Computed values

[r2SCAN+rVV10] BeIn2At4 (#4): volume = 38.8 Å3/atom
[PBE] MoSi2N4 (P63/mmc): volume = 11.4 Å3/atom
[r2SCAN+rVV10] HgAu2S2 (#15): volume = 25.4 Å3/atom
[r2SCAN+U] Mn2V4O13 (#5): volume = 21.5 Å3/atom
[PBE] LaPtSb (F-43m): volume = 27.0 Å3/atom
[PBE] Ca2Be2TiN4 (P21/m): volume = 11.9 Å3/atom
[r2SCAN] PtScN (P4/nmm): volume = 13.0 Å3/atom
[r2SCAN+rVV10] platinum(II) bromide (#12): volume = 27.0 Å3/atom
[r2SCAN] LuIr3B (#221): volume = 14.5 Å3/atom
[r2SCAN] NaRh6Si3B (#187): volume = 13.6 Å3/atom
[r2SCAN] YbNi2H7 (#12): volume = 7.6 Å3/atom
[PBE] YFe6Co6 (Immm): volume = 12.6 Å3/atom
[r2SCAN+rVV10] indium monoselenide (#122): volume = 29.6 Å3/atom
[r2SCAN+D4] P2NH3S2 (#8): volume = 16.4 Å3/atom
[PBE] Ni-diopside (CaNiSi2O6): volume = 11.3 Å3/atom [measured: volume = 10.88 Å³/atom (diffraction)]
[PBE] K2ThAs2 (#164): volume = 40.9 Å3/atom
[PBE] NdPtSn (#62): volume = 23.6 Å3/atom
[r2SCAN] MgBeH4 (Cmcm): volume = 8.9 Å3/atom
[r2SCAN+U+rVV10] LiVI3 (#182): volume = 30.3 Å3/atom
[r2SCAN+U] Sr2Pr2NiCrO8 (#38): volume = 13.1 Å3/atom
[r2SCAN] Cs2TlSrBr5 (#11): volume = 40.2 Å3/atom
[r2SCAN] uranium(VI) oxide (#10): volume = 18.9 Å3/atom [measured: UO3 (Pm-3m): volume = 17.82 Å³/atom (diffraction)]
[r2SCAN] CaMn3C4 (#215): volume = 12.7 Å3/atom
[r2SCAN] Cu2AuGa (#129): volume = 13.8 Å3/atom